First-principles data

We ran r2SCAN on Sr2MgTe3 (P-3m1) and found that its enthalpy of formation is -1.65 eV per atom.

We ran TM on SmIr2Ge2 (I4/mmm) (remark: doubtful: the cell isn't fully relaxed) and found that its enthalpy of formation is -0.79 eV per atom.

We ran GAM on CrCu2ScN (P4/mmm, No. 123) (remark: doubtful) and found that its enthalpy of formation is 0.34 eV per atom.

In experiments on KNbO3 (orthorhombic perovskite, Amm2), the formation enthalpy is -1336 kJ/mol (powder, 298 K, oxide melt solution calorimetry with thermochemical cycle). When potassium niobate (KNbO3) (R-3, No. 148) is calculated with PBEsol, the enthalpy of formation is -2.58 eV per atom.

When ScAu5 (P4/mmm, No. 123) is calculated with MS2, the enthalpy of formation is -0.40 eV per atom.

When Ta2Pt3 (I4/mmm, No. 139) is calculated with r2SCAN, the enthalpy of formation is -0.66 eV per atom.

When Si2CGe (P6_3mc, No. 186) is calculated with PET-MAD-S 1.6 (machine-learned potential), the enthalpy of formation is 0.34 eV per atom.

We ran LDA on Al2BiSbTe4 (P2/m, No. 10) and found that its enthalpy of formation is -0.13 eV per atom.

When MgCdGa4O8 (F-43m, No. 216) is calculated with HSE06 (remark: doubtful: it includes the strain energy of another functional's geometry), the enthalpy of formation is -1.99 eV per atom.

We ran r2SCAN+SOC on Ti3WAl4 (C2, No. 5) (remark: doubtful: it includes the strain energy of another functional's geometry) and found that its enthalpy of formation is -0.27 eV per atom.

We ran r2SCAN on In5Sb3Te3 (Pmm2, No. 25) and found that its enthalpy of formation is -0.33 eV per atom.

We ran LDA on SrCaTi2O6 (Imm2) and found that its enthalpy of formation is -3.58 eV per atom.

We ran r2SCAN on AgCuCdSiTe4 (I-4, No. 82) and found that its enthalpy of formation is -0.23 eV per atom.

When Ru2RhAl3 (Cmmm, No. 65) is calculated with SevenNet-l3i5 (machine-learned potential), the enthalpy of formation is -0.86 eV per atom.

We ran r2SCAN+rVV10 on Sr2LaFe3O9 (P-3m1) (remark: doubtful: it includes the strain energy of another functional's geometry) and found that its enthalpy of formation is -2.53 eV per atom.

When CaPbO2S (P4mm) is calculated with MACE-MPA-0 (machine-learned potential), the enthalpy of formation is -1.63 eV per atom.